Calculated properties

We ran PET-MAD-S 1.6+D3(BJ) (machine-learned potential) on Li3AuCl4 [R3m] (remark: without LO-TO splitting) and found that its highest optical phonon frequency at Γ is 447 1/cm.
When NiAgCu₁₂Ge₂ [Imm2] (-1.2% biaxial strain parallel to (001)) is calculated with DFT (PBEsol), the calculated band gap is 0.00 eV.
When InBAs2 [P3m1] is calculated with DFT (r2SCAN), the ΔH_f is 0.16 eV per atom.
We ran DFT-LDA on Cd₃Zn₃S₂Se₄ [P3m1] and found that its calculated band gap is 0.51 eV.
When FePt₆Hg [P4/mmm] is calculated with rMS-RPBEl (remark: doubtful: it includes the strain energy of another functional's geometry), the ΔH_f is -0.12 eV per atom.
When Sn₇SSe₄Te₂ [R3̄m] (using the Pb₇SSe₄Te₂ cell parameters) is calculated with DFT (r2SCAN), the avg. NN distance r_NN is 3.100 Å and the average nearest-neighbor distance at the 6-coordinate Sn site is 3.126 Å.
We ran OFR2 on β-niobium hemicarbide [P3̄1m] and found that its density of states within about 0.2 eV of the Fermi energy is 0.431 states/eV per atom.
We ran hybrid DFT (HSE06) on Nb₄Pt₃Rh [Pmmm] and found that its ΔH_f is -0.74 eV per atom.
We ran RPA@r2SCAN on HfRhAgSn [F-43m] and found that its ΔH_f is -0.42 eV per atom.
When KNiRhCl₆ [P3̄1c] is calculated with N12-SX, the largest local spin magnetic moment μ_spin is 1.617 μB.
We ran hybrid DFT (HSE06) on CrHfF₆ [I4/mmm] (AFM, alternating (110) planes) and found that its largest local spin magnetic moment μ_spin is 3.760 μB.
We ran DFT (r2SCAN) on Fr₂AsOF₅ [I4mm] (pressure: 6 GPa) and found that its m_e* is 0.69 m_e.
We ran optB86b-vdW+U on Eu₂MgZnAl₆ [C222] (+3% biaxial strain parallel to (100)) (remark: doubtful) and found that its density of states within about 0.2 eV of the Fermi energy is 0.248 states/eV per atom.
When ZnAl₄As₄S [R3m] (ε_biax = -3.6% in the (0001) plane, all other strains zero) is calculated with DFT (PBEsol), the calculated band gap is 0.98 eV.
Experimentally, unstrained Ti3Ir (Pm-3n) has a band gap of 0 eV (a metal, no gap). We ran hybrid DFT (HSE06) on A15 Ti₃Ir [Pm3̄n] (uniaxial strain ε = +1% along [001]) and found that its calculated band gap is 0.00 eV.
When LuNiGa₅ [P4/mmm] is calculated with hybrid DFT (HSE06), the C33 is 181.1 GPa, the C44 is 30.27 GPa, the Hill-averaged Poisson ratio is 0.280, the longitudinal wave velocity of the polycrystalline aggregate is 4.258 km/s, the v_t (polycrystal) is 2.353 km/s and the Θ_D (elastic) is 304.3 K.
We ran hybrid DFT (HSE06) on LiGeBiSe₃ [Pm] and found that its atomic volume is 24.3 A^3/atom.
We ran HISS on NbC (columbium carbide) [Immm] (using the NbB cell parameters) and found that its density of states within about 0.4 eV of the Fermi energy is 0.295 states/eV per atom.
When FeRhPt₄ [Amm2] is calculated with SCAN (remark: doubtful: it includes the strain energy of another functional's geometry), the ΔH_f is -0.17 eV per atom.
We ran PET-OMat-S (machine-learned potential) on InAl₃Se₂Te₄ [Imm2] and found that its lowest optical phonon frequency at Γ (imaginary shown as negative) is -115.9 1/cm.
As measured, C22F14 (P21/c) has a band gap of 2.5 eV (film, 10 nm). We ran DFT-LDA on C₂₂F₁₄ (tetradecafluoropentacene) [C2/m] and found that its calculated min. direct gap is 2.118 eV.
When CsCl-type RhMn is calculated with SevenNet-l3i5 (machine-learned potential), the longitudinal wave velocity of the polycrystalline aggregate is 5.510 km/s, the v_t (polycrystal) is 2.752 km/s and the Θ_D (elastic) is 380.9 K.
As measured, U2RuGa8 (P4/mmm) has a volume of 18.53 Å³/atom (diffraction). When U2RuGa8 [P4/mmm] is calculated with hybrid DFT (HSE06) (remark: not the ground state; doubtful), the atomic volume is 18.9 A^3/atom.
When Mg₃Co₄Ga [P4/mmm] is calculated with MACE-MPA-0 (machine-learned potential), the atomic volume is 13.6 A^3/atom.